When unstrained SiO2 (P42/mnm) is measured, the optical gap is 8.75 eV (single crystal, 290 K, optical absorption threshold). Within PBE0@PBE, β-tridymite SiO2 (P63/mmc, #194) (-3% biaxial strain in the (11-20) plane) is found to have a calculated minimum direct energy gap of 7.789 eV.
When SnO2 (tetragonal, P42/mnm) is measured, the formation enthalpy is -580.7 kJ/mol (298 K). Within SevenNet-l3i5 (machine-learned potential), cubic SnO2 (Fd-3m, #227) is found to have a formation enthalpy of -1.21 eV/atom.
TiO2 (P42/nmc) (at 7.5 GPa) was studied in CHGNet 0.3.0 (machine-learned potential), where its relative enthalpy ΔH vs. the P21/c polymorph equals 60.40 meV per atom.
hexagonal HfSiO4 (P63mc, #186) (on the lattice of GeSiO4) was studied in HSE06@PBE, where its calculated minimum direct energy gap equals 6.596 eV.
Si2GeN4 (P21/m) (+2% uniaxial strain along [100], other dimensions held) was studied in HSE06@PBE, where its calculated minimum direct energy gap equals 5.336 eV.
When GeO2 (P42/mnm) is measured, the band gap is 4.6 eV (rutile). Within HSE06@PBE, rutile GeO2 (P42/mnm) (started as rutile) is found to have a calculated energy gap of 3.15 eV.
Measurements on unstrained RuSrO3 (Pnma) find a volume of 12.08 Å³/atom (diffraction). tetragonal perovskite RuSrO3 (I4/mcm, #140) (-1% biaxial strain in the (001) plane) was studied in MACE-MPA-0 (machine-learned potential), where its atomic volume equals 12.4 Å3/atom.
tetragonal VTaK2O6 (P4mm, #99) was studied in PBE, where its atomic volume equals 14.9 Å3/atom.
Within PBEsol, monoclinic SiGe2N4 (P21/m, #11) (+3% biaxial strain in the (010) plane) is found to have a unit-cell parameter a of 8.115 Å, a unit cell dimension b of 2.988 Å, a c-axis lattice parameter of 8.148 Å, a mass per unit volume of 4.434 g/cm^3, an avg. NN distance r_NN of 1.801 Å and a minimum first-shell distance around Ge of 1.841 Å.
cubic BaTiO3 (Pm-3m) (-4.5% biaxial strain in the (001) plane) was studied in PBEsol, where its lowest zone-centre optic mode frequency (negative when imaginary) equals -295.1 cm⁻¹.
CoNi3Si8 (Pm-3m) (+0.8% biaxial strain in the (110) plane) was studied in PBEsol, where its mass per unit volume equals 4.917 g/cm^3, its avg. NN distance r_NN equals 2.314 Å, its minimum first-shell distance around Co equals 2.304 Å, its maximum distance from Co to its first-shell neighbors equals 2.315 Å and its out-of-plane strain normal to (110) equals -0.553 %.
Fe3Co3Ga2C (P4mm) (at 4.5 GPa) was studied in PBE, where its unit-cell parameter a equals 3.721 Å, its c-axis lattice parameter equals 7.093 Å, its mass per unit volume equals 8.382 g/cm^3, its avg. NN distance r_NN equals 2.161 Å, its minimum first-shell distance around Ga equals 2.552 Å and its maximum distance from Ga to its first-shell neighbors equals 2.636 Å.
monoclinic Sn4AgAu2Co (P2/m, #10) (-1% uniaxial strain along [010]) was studied in PBEsol, where its density of states within about 0.2 eV of the Fermi energy equals 0.532 states/eV per atom, its spin polarization ratio near the Fermi energy equals -8.02 %, its largest local spin magnetic moment μ_spin equals 0.326 Bohr magnetons, its strain energy equals 0.453 meV per atom and its axial stress under uniaxial loading (tensile positive) equals -0.694 GPa.
trigonal BiSn5Cu3Au3 (P3m1, #156) (+0.8% biaxial strain in the (0001) plane) was studied in r²SCAN, where its density of states within about 0.4 eV of the Fermi energy equals 0.350 states/eV per atom, its strain energy equals 1.098 meV per atom and its ⟨σ_∥⟩ (tension positive) equals 1.212 GPa.
rhombohedral Pb5C3Ge2 (R3m, #160) was studied in PET-OMAD-S (machine-learned potential), where its formation enthalpy equals 1.09 eV/atom.
Within PET-OMat-S (machine-learned potential), orthorhombic NbVO4 (Cmmm, #65) (+2% biaxial strain in the (010) plane) is found to have a strain energy of 13.93 meV per atom and a ⟨σ_∥⟩ (tension positive) of 9.204 GPa.
Within PET-MAD-S 1.6 (machine-learned potential), orthorhombic AuPd2 (Immm, #71) is found to have an atomic volume of 15.9 Å3/atom.
tetragonal MoCSi (I4mm, #107) (+2% biaxial strain in the (001) plane) was studied in LDA, where its calculated energy gap equals 0.00 eV.
Ca3PCl3 (Pm-3m) (+2.4% shear strain between [110] and [001]) was studied in HSE06@PBE, where its calculated minimum direct energy gap equals 2.792 eV.
tetragonal Ni3Co4Mo (P-4m2, #115) was studied in PBE, where its magnetization M equals 0.70 Bohr magnetons per atom.
Within PBE, rhombohedral Sn4KP3O12 (R3c, #161) (-1.2% biaxial strain in the (0001) plane) is found to have a CBM effective mass of 1.75 m₀.
monoclinic PdPtGeSi (Pm, #6) was studied in PBE, where its formation enthalpy equals -0.51 eV/atom.
When KI (Fm-3m) is measured, the volume is 43.78 Å³/atom (diffraction). Within SevenNet-l3i5 (machine-learned potential), CsCl-type KI is found to have an atomic volume of 40.9 Å3/atom.
hexagonal Sr2CsAsCl2 (P-6m2, #187) was studied in MACE-MPA-0 (machine-learned potential), where its lowest zone-centre optic mode frequency (negative when imaginary) equals 24.58 cm⁻¹.
tetragonal SnCa6Sr (P4/mmm, #123) was studied in LDA (remark: doubtful: the k-mesh, or the interpolation on it, may be too coarse), where its density of states within about 0.2 eV of the Fermi energy equals 0.827 states/eV per atom.
Within r²SCAN, a two-dimensional crystal of SnSTe is found to have a density of states within about 0.2 eV of the Fermi energy of 0.360 states/eV per atom.
trigonal Ca2AsCl (P3m1, #156) (-1.5% biaxial strain in the (0001) plane) was studied in PBE+D3, where its atomic volume equals 29.2 Å3/atom.
Within LDA, HgGa5 (P-6m2) is found to have an atomic volume of 18.3 Å3/atom.
Within LAK, orthorhombic Cd3AsBi (Cmme, #67) is found to have a calculated energy gap of 0.00 eV.
monoclinic ordered Ga0.8Al0.2P (Cm, #8) was studied in PBEsol (remark: doubtful), where its CBM effective mass equals 0.34 m₀.
alpha-Bi2SeO5 (+1.5% uniaxial strain along [001]) was studied in HSE06@PBE, where its calculated minimum direct energy gap equals 3.995 eV.
trigonal Al2InScN4 (P3m1, #156) (-1.5% biaxial strain in the (11-20) plane) was studied in rSCAN, where its atomic volume equals 12.4 Å3/atom.